First-principles data

Within r²SCAN, IrCo [R-3m] is found to have a net magnetic moment of 0.0 μB per atom.
TiWAl4 [Amm2] was studied in DFT-LDA, where its density of states within about 0.2 eV of the Fermi level equals 0.597 states/eV per atom.
Within MACE-MPA-0 (machine-learned potential), Zr3Pt [P6_3/mmc] is found to have a formation energy of -0.4 eV per atom.
MoIrAgCu [P3m1] was studied in GGA-PBE, where its volume equals 15 Å³ per atom.
Within GGA-PBEsol, Sc2Ti2O7 [C2/m] (uniaxial strain ∥ [100]: +0.75%) is found to have a static dielectric constant of 16.
PdNi3Ge4 [Pm] (uniaxial strain ∥ [010]: +1%) was studied in GGA-PBE, where its lattice constant a equals 5.487 Å, its lattice constant b equals 3.554 Å, its lattice constant c equals 5.955 Å, its density equals 8.193 g/cm³, its mean distance to the nearest neighbour equals 2.396 Å and its shortest distance from Ni to its first shell of neighbours equals 2.332 Å.
Within GGA-PBE, IrRh [P-3m1] (fixed IrPt cell) is found to have a density of states within about 0.2 eV of the Fermi level of 1.543 states/eV per atom.
Within GGA-PBE, Rb4FeSbCl12 [P4/mmm] (biaxial ε∥ = -1%, (001) plane) is found to have a net magnetic moment of 0.3 μB per atom.
Within DFT-LDA, MoTi2N3 [P-3m1] is found to have a density of states within about 0.2 eV of the Fermi level of 0.524 states/eV per atom.
Ba3ZrTi2O9 [Pmm2] (+2% uniaxial strain along [001], other dimensions held) was studied in r²SCAN, where its energy relative to the unstrained cell equals 2.551 meV/atom and its uniaxial stress, positive in tension equals 3.313 GPa.
LaTi2BiO6 [R32] was studied in GGA-PBEsol, where its formation energy equals -2.7 eV per atom.
Ti2Ag [I4/mmm] was studied in GGA-PBEsol, where its density of states within about 0.2 eV of the Fermi level equals 0.760 states/eV per atom and its mean Fermi velocity equals 3.243 10⁵ m/s.
Within GGA-PBEsol, Co7AuIn4 [P-6m2] (pressurized to 8 GPa) is found to have a lattice constant a of 4.300 Å, a lattice constant c of 10.27 Å, a density of 10.79 g/cm³, a mean distance to the nearest neighbour of 2.448 Å and a mean distance from the Co site to its first shell of neighbours of 2.720 Å.
Within vdW-DF-cx, LuSbBi [C2] (remark: doubtful: it includes the strain energy of another functional's geometry) is found to have a formation energy of -0.5 eV per atom.
Within GGA-PBEsol, C15 ZrZn2 [Fd-3m] is found to have a density of states within about 0.2 eV of the Fermi level of 1.240 states/eV per atom, a shear modulus (Hill average) of 58.97 GPa, a Young's modulus (Hill average) of 151.6 GPa, an elastic constant C11 of 195.6 GPa, an elastic constant C12 of 78.94 GPa and an elastic constant C44 of 59.42 GPa.
Tl2SbCl [P-6m2] was studied in rev-vdW-DF2, where its density of states within about 0.2 eV of the Fermi level equals 0.434 states/eV per atom.
Within GGA-PBEsol, CdHg [P-6m2] is found to have a density of states within about 0.2 eV of the Fermi level of 0.314 states/eV per atom and a mean Fermi velocity of 12.19 10⁵ m/s.
SiGe [Imm2] ((001) biaxial strain, ε∥ = +2%, ε⊥ = 0) was studied in GGA-PBE (remark: doubtful: the gap is so narrow that the bands may be crossed or inverted), where its computed band gap equals 0.1 eV. When Si0.5Ge0.5 (alloy, amorphous) is measured, the optical gap is 1.45 eV (film, hydrogenated a-Si,Ge:H, about 50 at.% Ge, glow discharge, Tauc plot).
TiMoCu6 [Pmm2] was studied in r²SCAN, where its density of states within about 0.2 eV of the Fermi level equals 0.384 states/eV per atom.
Within optB86b-vdW, PtCoOSe [R3m] is found to have a volume of 14 Å³ per atom.
Zn3STe2 [C222] was studied in GGA-PBEsol, where its volume equals 25 Å³ per atom.
Co2GaAl [P4/mmm] (uniaxial strain ∥ [110]: +1%) was studied in GGA-PBE, where its density of states within about 0.2 eV of the Fermi level equals 0.563 states/eV per atom, its mean Fermi velocity equals 2.400 10⁵ m/s, its energy relative to the unstrained cell equals 0.934 meV/atom and its uniaxial stress, positive in tension equals 2.395 GPa.
YInN2 [R-3m] was studied in WC, where its volume equals 13 Å³ per atom.
Within r²SCAN, γ-MoC [P-6m2] is found to have a volume of 10 Å³ per atom.
CdMgSe2 [P-6m2] was studied in DFT-LDA (remark: doubtful), where its density of states within about 0.2 eV of the Fermi level equals 0.092 states/eV per atom.
rock-salt AgBr (pressurized to 2 GPa) was studied in DFT-LDA, where its computed smallest direct gap equals 2.765 eV. In the lab, AgBr (phase not stated) at ambient pressure shows a smallest direct gap of 4.44 eV (4.2 K, exciton peak plus binding energy, optical absorption).
Within r²SCAN, MgZnO2 [P3m1] (-1% biaxial strain in the (10-10) plane) is found to have a lattice constant c of 14.50 Å, a density of 5.384 g/cm³, a mean distance to the nearest neighbour of 2.094 Å, a shortest distance from Zn to its first shell of neighbours of 2.112 Å, a longest distance from Zn to its first shell of neighbours of 2.150 Å and a strain normal to the (10-10) plane of 0.688 %.
YAlO3 [R3m] was studied in HSE, where its computed smallest direct gap equals 5.712 eV.
Na2Cu2TeO6 [C2/m] was studied in r2SCAN+rVV10, where its net magnetic moment equals 0.0 μB per atom.
Within GGA-PBE, Mn3AlC [Pm-3m] is found to have a net magnetic moment of 0.8 μB per atom. As measured, Mn3AlC (Pm-3m) has a net moment of 0.72 μB/atom (extrapolated to 0 K, from the saturation magnetisation, on an induction-melted alloy).
HfZrTiO6 [P3m1] was studied in GGA-PBE, where its mean electron effective mass equals 2.00 electron masses.
Within GGA-PBEsol, Fe3O4 [F-43m] is found to have an elastic Debye temperature of 475.3 K. Experimentally, Fe3O4 (Fd-3m) has a Debye temperature of 314 K (300 to 800 K, effective value for Fe on octahedral B site only, from recoil-free fraction, Mössbauer line areas).